Simulation summary

1. trigonal Ga₃InSSe₃ in P3m1, No. 156: r²SCAN+rVV10 volume per atom 25 Å³/atom
2. tungstenite (tungsten disulfide) in P6₃/mmc, No. 194: optB88-vdW volume per atom 18 Å³/atom; vs experimental value: volume = 17.68 Å³/atom (diffraction)
3. cubic LiLu₄S₈Sc in F4̄3m, No. 216: LAK hole effective mass (harmonic mean over directions) 0.789 m0
4. Li6CuGa in P-6m2: PET-OMAD-S (machine-learned potential) (remark: without LO-TO splitting) maximum zone-center phonon frequency (no LO-TO splitting) 428 cm-1
5. BaTiO3 in Amm2, -2.4% biaxial strain in the (001) plane: PET-MAD-S 1.6+D3(BJ) (machine-learned potential) volume per atom 12 Å³/atom; vs experimental value: unstrained BaTiO3 (Amm2): volume = 12.87 Å³/atom (diffraction)
6. MoP in P-6m2, -1.2% biaxial strain in the (0001) plane: PBE electronic density of states near the Fermi level (within about 0.2 eV) 0.376 states/eV per atom, mean Fermi speed 6.394 10⁵ m/s, strain energy per atom 4.997 meV per atom, avg. in-plane stress (+ = tension) -4.657 GPa
7. monoclinic barium monoferrite in Cm, No. 8: r2SCAN magnetic moment per atom 0.0 μB per atom
8. trigonal CdS₅SeZn₅ in P3m1, No. 156, (112̄0) biaxial strain, ε = +1%: PBE theoretical VBM–CBM gap 1.1 eV
9. monoclinic indium disilicate in C2/m, No. 12, (001) in-plane biaxial strain of +2%, no out-of-plane cell relaxation: PBE (remark: doubtful) hole effective mass (harmonic mean over directions) 4.787 m0
10. tetragonal AlLi₅N₂Te in P4/mmm, No. 123: LDA incompressibility 48 GPa
11. wurtzite InN in P63mc: GFN1-xTB (tight binding) C44 22.87 GPa, ν_VRH 0.335, Vickers hardness (empirical model) 4.314 GPa, polycrystalline longitudinal elastic wave velocity v_l 4.326 km/s, polycrystalline shear wave velocity 2.157 km/s, elastic-constant Debye temperature T_D 278.0 K; vs experimental value: nanoindentation hardness = 8.8 GPa (295 K, nanoindentation on the basal faces), Debye temperature = 660 K (calorimetric, fit over narrow temperature range, heat capacity Debye fit); InN (P63mc): C44 = 55 GPa (film, grazing-incidence inelastic x-ray scattering)
12. rutile-type vanadium(II) fluoride: WC volume per atom 12 Å³/atom; vs experimental value: volume = 12.44 Å³/atom (diffraction)
13. orthorhombic BaO₇Ti₂Zr in Imma, No. 74: rigid-ion Morse (force field) incompressibility 162 GPa
14. Mg8S4Se3Te in P3m1: HSE06@PBE theoretical lowest direct bandgap 2.011 eV
15. Pb2HfTiO6 in P4mm: PBEsol (remark: doubtful) effective mass of electrons 0.96 m0
16. tetragonal lead titanate in P4mm, No. 99: WC volume per atom 12 Å³/atom; vs experimental value: volume = 12.67 Å³/atom (158 K, diffraction)
17. tetragonal AsIn₂Sb in P4̄m2, No. 115: PBEsol incompressibility 50 GPa
18. rhombohedral Ge₄Si in R3̄m, No. 166: PBEsol isotropic shear modulus μ (Hill approximation) 52.53 GPa, Hill Young's modulus E_H 127.2 GPa, C11 150.6 GPa, C12 38.80 GPa, C13 30.29 GPa
19. BaSrNBr in R3m: WC theoretical VBM–CBM gap 1.5 eV
20. tetragonal NbSi₄Y in I4/mmm, No. 139: PBEsol volume per atom 18 Å³/atom
21. tetragonal bismuth oxychloride in P4/nmm, No. 129, at 4 GPa: PBE+D3(BJ) minimum optical phonon frequency ω_min at the Γ point (imaginary modes negative) 75.79 cm-1
22. Fe8CuNi3 in P-3m1: AM05 (remark: doubtful: it includes the strain energy of another functional's geometry) heat of formation 0.1 eV atom⁻¹
23. rhombohedral As₂F₁₂LiNa in R3̄m, No. 166, at 4.5 GPa: HSE06@PBE theoretical lowest direct bandgap 7.529 eV
24. orthorhombic AsGa₂InSb₂ in Imm2, No. 44: PBE+D3(BJ) (remark: doubtful: it includes the strain energy of another functional's geometry) heat of formation -0.1 eV atom⁻¹